SevenNet-0 (machine-learned potential) predicts that fluorite-type H$_2$La (+3% equibiaxial strain in (001), other strain components zero) (remark: without LO-TO splitting) has a top zone-centre optical mode of 705 cm^-1.
LDA predicts that AlB2-type B$_2$Y (+1% axial strain in the [11$\bar{2}$0] direction) (remark: without LO-TO splitting) has a top zone-centre optical mode of 640 cm^-1.
GFN1-xTB (tight binding) predicts that diamond cubic Sn (remark: without LO-TO splitting) has a top zone-centre optical mode of 214 cm^-1. In the lab, Sn (diamond cubic (alpha-Sn), Fd-3m) shows a highest zone-centre phonon of 198 cm⁻¹ (film, 300 K, Raman spectroscopy).
PET-OMAD-S (machine-learned potential) predicts that L12 HfIr$_3$ (+2.4% biaxial strain parallel to (001)) (remark: without LO-TO splitting) has a top zone-centre optical mode of 168 cm^-1.
PBEsol predicts that CSi (Imm2) (remark: without LO-TO splitting) has a top zone-centre optical mode of 917 cm^-1. Experimentally, CSi (3C (zinc blende), F-43m) has a highest zone-centre phonon of 797.5 cm⁻¹ (292 K, FTIR reflectance).
PBEsol predicts that wurtzite GaN (P63mc) (+1.6% biaxial strain in the (11-20) plane, other dimensions held) (remark: without LO-TO splitting) has a top zone-centre optical mode of 649 cm^-1. Experiment gives unstrained GaN (P63mc) a highest zone-centre phonon of 692 cm⁻¹ (300 K, inelastic x-ray scattering).
r2SCAN gives Hf2TiC2N (P3m1) (remark: without LO-TO splitting) a top zone-centre optical mode of 673 cm^-1.
PET-OMAD-S (machine-learned potential) gives CuNb (P6$_3$/mmc) (remark: without LO-TO splitting) a top zone-centre optical mode of 299 cm^-1.
PET-OMat-S (machine-learned potential) predicts that fluorite-type Al$_2$Pt (Fm$\bar{3}$m) (under 3 GPa pressure) (remark: without LO-TO splitting) has a top zone-centre optical mode of 283 cm^-1.
PET-OMAD-S (machine-learned potential) gives Ba$_2$Si (Pnma) (remark: without LO-TO splitting) a top zone-centre optical mode of 216 cm^-1.
PET-OMat-S (machine-learned potential) predicts that SbScZn (F$\bar{4}$3m) (remark: without LO-TO splitting) has a top zone-centre optical mode of 176 cm^-1.
PBE gives LiRhO2 (R-3m) (on the lattice of LiCoO2) (remark: without LO-TO splitting) a top zone-centre optical mode of 592 cm^-1.
PBEsol gives rock salt CTa (Fm$\bar{3}$m) (under 10 GPa pressure) (remark: without LO-TO splitting) a top zone-centre optical mode of 593 cm^-1.
PET-OMat-S (machine-learned potential) gives TaNbMoP₃ (P3m1, No. 156) (remark: without LO-TO splitting) a top zone-centre optical mode of 412 cm^-1.
PBEsol predicts that fluorite-type F$_2$Hg (-1.6% axial strain in the [111] direction) (remark: without LO-TO splitting) has a top zone-centre optical mode of 240 cm^-1.
PET-OMAD-S (machine-learned potential) predicts that ZrMoC2 (P-6m2) (remark: without LO-TO splitting) has a top zone-centre optical mode of 714 cm^-1.
PBEsol gives c-BN (-1.2% axial strain in the [110] direction) (remark: without LO-TO splitting) a top zone-centre optical mode of 1080 cm^-1. As measured, unstrained BN (zinc blende, F-43m) has a highest zone-centre phonon of 1055 cm⁻¹ (UV Raman).
PET-OMAD-S (machine-learned potential) gives BaGe (Cmcm) (remark: without LO-TO splitting) a top zone-centre optical mode of 185 cm^-1.
PET-MAD-S 1.6 (machine-learned potential) predicts that CNbOV (P3m1) (remark: without LO-TO splitting) has a top zone-centre optical mode of 634 cm^-1.
PBE predicts that rock-salt HfC (Fm-3m) (at 4 GPa) (remark: without LO-TO splitting) has a top zone-centre optical mode of 440 cm^-1.
PBEsol predicts that zinc blende CdS (remark: without LO-TO splitting) has a top zone-centre optical mode of 235 cm^-1. Experimentally, CdS (F-43m) has a highest zone-centre phonon of 246 cm⁻¹ (film, 4.1 nm, 100 K, in situ resonant Raman).
PBEsol gives antifluorite Na$_2$Se (Fm$\bar{3}$m) (remark: without LO-TO splitting) a top zone-centre optical mode of 179 cm^-1.
PBEsol gives PtAs2 (Pa-3) (remark: without LO-TO splitting) a top zone-centre optical mode of 281 cm^-1.
PBEsol predicts that AlRu (P$\bar{6}$m2) (remark: without LO-TO splitting) has a top zone-centre optical mode of 393 cm^-1.
r²SCAN+rVV10 predicts that frankdicksonite (BaF$_2$) (remark: without LO-TO splitting) has a top zone-centre optical mode of 248 cm^-1. In experiments on it, the highest zone-centre phonon is 240.9 cm⁻¹ (fluorite, single crystal, 300 K, Raman spectroscopy).
PBEsol predicts that K$_2$Te (Fm$\bar{3}$m) (remark: without LO-TO splitting) has a top zone-centre optical mode of 112 cm^-1.
PBEsol gives zinc-blende CdTe (F-43m) (-2% biaxial strain in the (001) plane) (remark: without LO-TO splitting) a top zone-centre optical mode of 148 cm^-1. As measured, unstrained CdTe (F-43m) has a highest zone-centre phonon of 141 cm⁻¹ (Raman scattering).
PBEsol predicts that Au$_2$Bi (Fd$\bar{3}$m) (under 2 GPa pressure) (remark: without LO-TO splitting) has a top zone-centre optical mode of 196 cm^-1.
PBEsol gives antiperovskite ClNa$_3$O (+1% biaxial strain parallel to (001)) (remark: without LO-TO splitting) a top zone-centre optical mode of 420 cm^-1.
PBEsol gives CaCuO$_2$ (P4/mmm) (remark: without LO-TO splitting) a top zone-centre optical mode of 600 cm^-1. As measured, CaCuO2 (infinite-layer, P4/mmm) has a highest zone-centre phonon of 573 cm⁻¹ (film, 300 K, infrared reflectivity).
PBEsol predicts that NaTl-type CdLi (remark: without LO-TO splitting) has a top zone-centre optical mode of 335 cm^-1.
r2SCAN predicts that ω-Ti (under 4 GPa pressure) (remark: without LO-TO splitting) has a top zone-centre optical mode of 243 cm^-1.